First-principles data

formula	space group	case	functional	remark	result	lab value
TaWCr3Fe	P-3m1	-	GGA-PBE	-	net magnetic moment 0.00 μB per atom	-
TaNiGe2	I4/mmm	-	GGA-PBEsol	-	volume 14.6 Å³ per atom	-
Zn4SnSiO8	I-4, tetragonal	-	rigid-ion Morse (force field)	-	lowest optical phonon at the zone centre (negative if imaginary) 95.33 cm⁻¹	-
palladium monogermanide	P63/mmc, hexagonal	-	PET-OMAD-S (machine-learned potential)	without LO-TO splitting	highest zone-center phonon frequency 221 cm⁻¹	-
titanium diselenide	P42/nmc, tetragonal	at 4 GPa	GFN1-xTB (tight binding)	doubtful	volume 18.7 Å³ per atom	TiSe2 (P-3m1) at ambient pressure: volume = 21.60 Å³/atom (diffraction)
NaCoMo2O8	P-1, triclinic	-	PBE+U	-	volume 15.4 Å³ per atom	-
ZrHfGe2S8	Immm, orthorhombic	on the lattice of ZrTiGe2S8	GGA-PBE	-	density of states within about 0.4 eV of the Fermi level 0.183 states/eV per atom	-
SnO	Pmn21	-1% biaxial strain in the (010) plane	rVV10	without LO-TO splitting	highest zone-center phonon frequency 457 cm⁻¹	-
Fe3CoPd4Ni4	Pmm2, orthorhombic	-1.6% biaxial strain in the (001) plane	GGA-PBEsol	-	density of states within about 0.4 eV of the Fermi level 0.829 states/eV per atom; spin polarisation near the Fermi level -57.03 %; largest spin moment on one atom 3.063 μB; energy relative to the unstrained cell 6.142 meV/atom; mean in-plane stress, positive in tension -5.308 GPa	-
Sr2CeWS6	P4/mmm, tetragonal	at 4 GPa	GGA-PBEsol	doubtful	net magnetic moment 0.00 μB per atom	-
In3Ti2AlO9	P-3m1, trigonal	-	SCAN	doubtful: it includes the strain energy of another functional's geometry	formation energy -2.30 eV per atom	-
FeVAs2	Pmn21	-	MACE-MPA-0 (machine-learned potential)	-	lowest optical phonon at the zone centre (negative if imaginary) 104.0 cm⁻¹	-
Hf2P3I3	Pm, monoclinic	-2% biaxial strain in the (001) plane	rev-vdW-DF2	-	energy relative to the unstrained cell 5.348 meV/atom; mean in-plane stress, positive in tension -1.504 GPa	-
lithium manganese arsenate	I-4, tetragonal	+0.8% uniaxial strain along [001]	PET-OMat-S (machine-learned potential)	-	volume 14.3 Å³ per atom	-
SbB5N6	R32	on the lattice of AlB5N6	PBE+D3(BJ)	-	mean distance to the nearest neighbour 1.476 Å; mean distance from the Sb site to its 3 nearest neighbours 1.988 Å	-
Zr2Mo2C3Si	P63mc, hexagonal	-3% uniaxial strain along [0001], other dimensions held	r²SCAN	-	mean distance to the nearest neighbour 2.244 Å; shortest distance from Si to its first shell of neighbours 2.532 Å; longest distance from Si to its first shell of neighbours 2.749 Å	-
PtPdSe4	P21/c, monoclinic	+2% uniaxial strain along [001]	rev-vdW-DF2	-	lattice constant a 7.605 Å; lattice constant b 5.797 Å; lattice constant c 6.033 Å; density 7.711 g/cm³; mean distance to the nearest neighbour 2.457 Å; shortest distance from Pt to its first shell of neighbours 2.471 Å	-
H2SeO3	P1, triclinic	at 6 GPa	r2SCAN+D3(BJ)	-	hole mass (harmonic mean over directions) 1.754 m_e	-
MoTeO4	Cmmm, orthorhombic	-	GGA-PBE	-	density of states within about 0.2 eV of the Fermi level 0.265 states/eV per atom; spin polarisation near the Fermi level 97.17 %; largest spin moment on one atom 1.634 μB	-
alpha-GeSe	Pnma	+0.75% uniaxial strain along [001]	r2SCAN+rVV10	-	longest distance from Se to its first shell of neighbours 2.560 Å; mean transverse strain -0.204 %	-
MoVN2	P4/mmm	-	GGA-PBEsol	-	formation energy -0.71 eV per atom	-
cubic perovskite potassium cadmium fluoride	-	-	HSE	-	computed band gap 5.05 eV	-
Al3PAsBi	Imm2	-	MACE-MPA-0 (machine-learned potential)	-	volume 25.0 Å³ per atom	-
TaMnB4	R3m	+2% biaxial strain in the (0001) plane	GGA-PBE	-	net magnetic moment 0.25 μB per atom	-